Computed values

formula  space group  system  functional  remark  result  experimental value
InAlS3  R3c  (11-20) surface, 12.6 Å film  PBE0@PBE  -  computed band gap 2.73 eV  -
orthorhombic In4GaAs5  Imm2, #44  -  PET-MAD-S 1.6+D3(BJ) (machine-learned potential)  -  elastic Debye temperature 246.6 K  -
monoclinic TaNbAsP  Cm, #8  -  DFT-PBE  doubtful  shear modulus (Hill average) 98.62 GPa; Young's modulus (Hill average) 250.6 GPa; Poisson's ratio (Hill average) 0.271  -
monoclinic Hf6Al2CN  C2/m, #12  neutral Al vacancy, 30 atoms/cell  DFT-PBEsol  -  density of states within about 0.4 eV of the Fermi level 0.602 states/eV per atom  -
trigonal MgZnTe2(11-20) surface  P3m1, #156  thickness t = 11.2 Å  DFT-PBE  -  electron affinity 3.53 eV  -
monoclinic Sn4S6TeSe  Cm, #8  -  PBE+D3(BJ)  doubtful: it includes the strain energy of another functional's geometry  formation energy -0.44 eV/atom  -
trigonal MoSSe  P-3m1, #164  2D form, 2L  DFT-r2SCAN  -  electron affinity 3.74 eV  -
hydrophilite (CaCl2)  -  (001) face, thickness t = 8.2 Å  rSCAN  -  computed smallest direct gap 5.813 eV  bulk CaCl2 (Pnnm): band gap = 10.5 eV (single crystal, XPS and quantum yield)
wurtzite MgO(10-10) surface  P63mc, #186  thickness t = 8.6 Å  DFT-PBE  -  ionization potential 5.23 eV  MgO (Fm-3m): ionisation energy = 6.7 eV (MIES)
rhombohedral Sn3Ge3N8  R3, #146  C incorporated on the N sublattice (next to 3 Sn), 1 out of 16  SevenNet-0 (machine-learned potential)  -  substitution energy 2.61 eV  -
monoclinic Ge5Si2C5  Pm, #6  -  PET-OMat-S (machine-learned potential)  -  elastic Debye temperature 621.3 K  -
cubic MnCo(110) surface  Pm-3m, #221  thickness t = 9.9 Å  optB86b-vdW  doubtful: it includes the strain energy of another functional's geometry  surface energy 2.82 J/m2  -
zinc-blende GaSb  -  P incorporated on the Sb sublattice, 1 out of 16  DFT-PBEsol  -  lattice constant a 6.068 Å; mean distance from the doped site to its 4 nearest neighbours 2.414 Å; change in volume per atom -2.196 %  -
rhombohedral GaAl  R-3m, #166  -  DFT-PBEsol  -  volume 17.0 Å³/atom  -
rhombohedral In8SbP3As4  R3m, #160  -  PET-OMAD-S (machine-learned potential)  -  formation energy -0.17 eV/atom  -
orthorhombic TaMo2ReS8  Pmm2, #25  neutral antisite Ta on the Mo sublattice (site 2 of 2), 24 atoms per supercell, pure elements as reference  rev-vdW-DF2  -  formation energy -0.44 eV  -
Sc2Ge2SeS4  P3m1  -  PBE0  -  computed band gap 1.99 eV  -
zinc-blende AlP(110) surface  -  thickness t = 3.9 Å  PET-MAD-S 1.6 (machine-learned potential)  -  surface energy 0.79 J/m2  -
LaRu2P2  I4/mmm  (101) surface, 11.3 Å film  DFT-PBEsol  -  density of states within about 0.2 eV of the Fermi level 0.718 states/eV per atom  -
wurtzite-stannite Li2CdGeS4  -  -  DFT-r2SCAN  -  computed band gap 2.87 eV  band gap = 3.1 eV
tetragonal LiAlSe2  I-42d, #122  -  RPBE  -  formation energy -1.06 eV/atom  -
rhombohedral Ti2CN(11-20) surface  R-3m, #166  thickness t = 9.1 Å  PET-MAD-S 1.6 (machine-learned potential)  -  surface energy 3.54 J/m2  -
cubic ZnTe  -  -  PET-OMat-S (machine-learned potential)  -  volume 29.5 Å³/atom  volume = 28.08 Å³/atom (diffraction)
In4Ga3AlN8  Cm  neutral Ga vacancy (site 3 of 3), 32-atom cell  DFT-r2SCAN  -  net spin moment of the cell 3 μB; largest spin moment on one atom 0.635 μB  -
InGaSb2  P3m1  -  PBEsol+D3  without LO-TO splitting  highest zone-center phonon 215 cm-1  -
tetragonal SnSi2(100) surface  I41/amd, #141  slab thickness 6.1 Å, H-passivated  HSEsol  -  computed smallest direct gap 1.522 eV  -
Mo2GaC MAX phase  -  Sn incorporated on the Ga sublattice, ε_biaxial = +1.2%, strain plane (0001) in the ordered-cell basis, Sn doping level 12.5%  DFT-PBEsol  -  density of states within about 0.4 eV of the Fermi level 0.591 states/eV per atom  -
rhombohedral ScInGa2O6  R3, #146  -  DFT-PBEsol  -  lattice constant a 5.221 Å; lattice constant c 13.79 Å  -
monoclinic Hf2ZrTiS8  P2/m, #10  2D form, 3L  r²SCAN+D3(BJ)  -  computed band gap 0.91 eV  -
Zn2GaIn3O8  R-3m  -  MACE-MPA-0+D3(BJ) (machine-learned potential)  -  formation energy -1.77 eV/atom  -
rhombohedral Ge3Si3N8  R-3m, #166  neutral Si vacancy (4-fold site), 28 atoms/cell  DFT (LDA)  doubtful  net spin moment of the cell 0.005 μB; largest spin moment on one atom 0.001 μB  -
monoclinic Bi8Te5Se  P2/m, #10  -  PBE+D3(BJ)  -  volume 33.2 Å³/atom  -